crystal & symmetry & case & functional & calculated band gap [eV] & measured \\
\hline
In2Al4P5Sb & P3m1 & - & r2SCAN & 0.63 & - \\
Al₈GaInAs₄P₆ & Pm & (001) in-plane biaxial strain of +1.5%, no out-of-plane cell relaxation & r2SCAN & 1.80 & - \\
Pb₂STe & Pmc2₁ & - & SCAN0 & 2.16 & - \\
CO₂ (carbon dioxide) & Pbcn & - & r2SCAN+D3(BJ) & 7.25 & - \\
SnScBa₂O₆ & P4/mmm & ordered P4/mmm structure with 67% unlike-atom pairs & HSE06 & 0.00 & - \\
Na₃AsS₄ (sodium thioarsenate) & Pmn2₁ & - & r2SCAN & 2.71 & - \\
Cu₂GdO₄ & I4₁/a & - & HSE06 & 0.00 & - \\
MgAl₂O₄ (magnesium aluminate) & R3m & - & HSE06 & 6.69 & - \\
Cu₃Ga₃SeS₅ & P31m & - & HISS & 1.40 & - \\
IrCuCs₂Cl₆ & Fm-3m & - & HSE06 & 2.05 & - \\
C₄H₁₀F₄GeS₂ & P2₁/c & pressure: 1.5 GPa & GW (G0W0 from r2SCAN) & 7.69 & - \\
3R-CaSi2 & R-3m & - & HSE06 & 0.00 & band gap = 0 eV (3-layer polytype, metallic, no gap) \\
IrCsF₆ & R-3m & - & vdW-DF-C09 & 0.00 & - \\
Ni₄FeCu & Pmmm & - & r2SCAN & 0.00 & - \\
GaNi₂Ti & P4/mmm & using the TiNi₂Al cell parameters & HSE06 & 0.00 & - \\
Hf₄C₂GeZn & P-6m2 & - & WC & 0.00 & - \\